Calculated properties

PBE gives IrS2 (Pnma) a mean atomic volume of 17.1 Å^3/atom. Experimentally, it has a volume of 16.54 Å³/atom (diffraction).